Ag7BiC32N24 in Cm by r2SCAN+D4 -> total magnetic moment per atom 0.00 μB/atom
CaO3 in Aea2 by HSE06 -> theoretical band gap 4.67 eV
Ni6Sc2O9 in P-31m by HSE06 -> formation enthalpy -2.09 eV atom⁻¹
Al2O3 in C2/c by PBEsol -> mean atomic volume 9.4 A^3/atom [observed: Al2O3 (R-3c): volume = 8.47 Å³/atom (diffraction)]
RbNa11Rh6F36 in P3, (0001) surface by r2SCAN -> surface energy γ 0.16 J/m²
Bi2(SeO4)3 in R-3 by r2SCAN -> B0 20 GPa
PbSi2O6 in P-31m by r2SCAN+rVV10 -> mean atomic volume 9.6 A^3/atom
Nb2MoBC2 in Cmcm by r2SCAN -> formation enthalpy -0.65 eV atom⁻¹